Crystal  Symmetry  System  expt.  Functional  Volume [Å³/atom]
ZrNiCuAl  F4̄3m, #216  -0.75% (001) biaxial strain  -  MS-PBEl  14
TiNbC₂  P6̄m2, #187  -  -  MACE-MPA-0 (machine-learned potential)  13
Ta₃W₂Ru  Cmm2, #35  -  -  MACE-MPA-0 (machine-learned potential)  17
TiMo2  Fmmm  -  -  DFT-PBEsol  15
ordered In₀.₅Al₀.₅Sb  Pmmn, #59  -  -  DFT-r2SCAN  25
KCuO  I4/mmm  -  volume 19.82 Å³/atom (diffraction)  r2SCAN+rVV10  19
NbWTiC3  Cm  -  -  PET-OMAD-S (machine-learned potential)  11
GeH  R3̄m, #166  -  -  r2SCAN+D3(BJ)  16
ordered PbSe₀.₅S₁.₅  Pm, #6  -  -  SG4  27
ordered In₀.₅Ga₁.₅Te₅  Cm, #8  -  -  PET-MAD-S 1.6+D3(BJ) (machine-learned potential)  33
ordered Ba₀.₂₅Ca₀.₇₅S  Cmmm, #65  -  -  DFT-r2SCAN  26
LaMgNi₂Ga₂  P3̄m1, #164  -  -  r2SCAN+rVV10  18
Cd₆S₂TeSe₃  Cm, #8  -  -  DFT-r2SCAN  29
Mg2SiO4  P-3m1  +2.4% uniaxial strain along [1-100]  unstrained Mg2SiO4 (Pnma): volume 10.34 Å³/atom (diffraction)  DFT-r2SCAN  11
orthorhombic Bi₂SiO₅  Cmc2₁, #36  -  -  DFT-HSE06  14
palmierite-type Sr₃V₂O₈  -  -  volume 14.10 Å³/atom (diffraction)  r2SCAN+SOC  14
Ti₂PtNiAl₂  P6̄m2, #187  -  -  OFR2  14
ZrIrGe  P-6m2  -  -  optB88-vdW  17
GaAl2BP4  P3m1  +1.5% biaxial strain in the (0001) plane  -  optPBE-vdW  19
antiperovskite Mn₃SnN  -  -  -  r2SCAN+rVV10  14
zinc blende MgSe  F4̄3m, #216  -2.4% (111) biaxial strain  -  MACE-MPA-0 (machine-learned potential)  26
MgNi₃Sc₄  Im3̄m, #229  -  -  DFT-r2SCAN  17
RbCaSbI6  P312  +0.75% biaxial strain in the (0001) plane  -  r2SCAN+D4  47
Sn₂Se₃  C2/m, #12  -  -  vdW-DF-cx  25